| Crystal | Symmetry | System | Functional | Remark | Result | experimental value |
|---|---|---|---|---|---|---|
| trigonal ordered In0.75Ga0.25Se | #156 | biaxial ε_∥ = -2%, (10-10) plane | HSE06@PBE | - | calculated bandgap energy 0.8 eV | - |
| cubic Mg2SmNd | #225 | - | GGA-PBEsol | - | heat of formation 0.0 eV/atom | - |
| cubic SrZrO3 | #221 | with the lattice vectors of SrTiO3 | DFT-LDA | - | electron effective mass 0.42 m0 | - |
| orthorhombic VMnZn | #40 | - | PET-OMat-S (machine-learned potential) | - | mean atomic volume 13 Å3/atom | - |
| monoclinic ordered Zr0.25Ti0.75O2 | #8 | ε_[100] = +3%, uniaxial | GGA-PBEsol | - | mean atomic volume 12 Å3/atom | - |
| cubic La2CuTiS6 | #225 | - | MACE-MPA-0 (machine-learned potential) | - | wavenumber of the lowest-lying optical phonon at the Brillouin zone centre (negative if imaginary) -155.3 cm^-1 | - |
| tetragonal SnSrTi2O6 | #99 | - | PBE+U | doubtful: it relaxed to a cell whose proportions differ from the given one's by over 8% | mean atomic volume 12 Å3/atom | - |
| GeBi2Se2Te2 | - | sheet | PET-OMat-S (machine-learned potential) | - | wavenumber of the lowest-lying optical phonon at the Brillouin zone centre (negative if imaginary) 21.86 cm^-1 | - |
| In2O3 | C2/m | -0.5% uniaxial strain along [001] | GGA-PBEsol | - | lattice parameter along the a axis 12.15 Å; cell length b 3.319 Å; c lattice constant 6.830 Å; density 6.979 g/cc; mean nearest-neighbour (NN) spacing 2.088 Å; distance from indium to the closest atom in its first coordination shell 2.064 Å | unstrained In2O3 (phase not stated): density 7.179 g/cm³ (cubic) |
| rhombohedral ordered GaTe0.25Se0.5S0.25 | #160 | biaxial ε_∥ = +1.2%, (0001) plane | PBE+D3(BJ) | - | lattice parameter along the a axis 3.859 Å; c lattice constant 47.24 Å; density 4.878 g/cc; mean nearest-neighbour (NN) spacing 2.477 Å; distance from gallium to the closest atom in its first coordination shell 2.427 Å; distance from Ga to its farthest first-shell neighbor 2.618 Å | - |
| marcasite-type NiAs2 | - | ε_[010] = +2.4%, uniaxial | DFT-LDA | - | mean density of states in a window of roughly ±0.2 eV centred on E_F 0.417 states/eV per atom | - |
| Ba2SnTiO6 | Amm2 | - | r²SCAN | - | heat of formation -3.0 eV/atom | - |
| trigonal AlPN2 | #156 | - | PBE+D3(BJ) | - | calculated bandgap energy 0.0 eV | - |
| wurtzite AlSb | - | hexagonal wurtzite as starting point | r²SCAN | - | mean atomic volume 30 Å3/atom | AlSb (F-43m): volume 28.86 Å³/atom (diffraction) |
| orthorhombic AlB2N3 | #36 | at p = 16 GPa | GGA-PBE | doubtful | reciprocal of the direction-averaged inverse hole effective mass 1.163 m0 | - |
| MgZnSi2N4 | P21 | +0.8% uniaxial strain along [100] | GGA-PBEsol | - | distance from Mg to its farthest first-shell neighbor 2.113 Å; mean lateral strain ε_lat -0.200 % | - |
| AgAlTe2 | Amm2 | - | SevenNet-0 (machine-learned potential) | doubtful: it includes the strain energy of another functional's geometry | heat of formation -0.2 eV/atom | - |
| cubic CoZrF6 | #225 | with the lattice vectors of CrZrF6 | r²SCAN | - | mean density of states in a window of roughly ±0.2 eV centred on E_F 0.925 states/eV per atom; spin polarization near the Fermi level -100 %; highest spin magnetic moment among all atomic sites 2.786 μ_B | - |
| GaAlN2 | P-6m2 | - | PET-OMat-S (machine-learned potential) | - | heat of formation -0.8 eV/atom | - |
| tetragonal BaTiO3 | - | biaxial ε_∥ = +2.4%, (100) plane | GGA-PBE | - | calculated bandgap energy 1.9 eV | unstrained BaTiO3 (tetragonal, P4mm): band gap 3.3 eV |
| rhombohedral ordered Sc0.4In0.4Ga0.2N | #160 | ε_[0001] = +2%, uniaxial | GGA-PBEsol | - | lattice parameter along the a axis 3.176 Å; c lattice constant 39.48 Å; density 6.636 g/cc; mean nearest-neighbour (NN) spacing 2.240 Å; distance from indium to the closest atom in its first coordination shell 2.302 Å; distance from In to its farthest first-shell neighbor 2.327 Å | - |
| rhombohedral SrMgSe2 | #166 | biaxial ε_∥ = -1.5%, (0001) plane | GGA-PBE | - | mean atomic volume 25 Å3/atom | - |
| tetragonal HfTeF2 | #123 | biaxial ε_∥ = +2%, (001) plane | B3LYP | - | calculated bandgap energy 1.0 eV | - |
| rhombohedral Cu2Zn3O5 | #160 | - | SevenNet-l3i5 (machine-learned potential) | - | C44 7.53 GPa; VRH Poisson's ratio 0.441; v_L (polycrystal) 5.169 km s⁻¹; transverse acoustic velocity v_T in polycrystalline form 1.675 km s⁻¹; θ_D from elastic constants 247.0 K | - |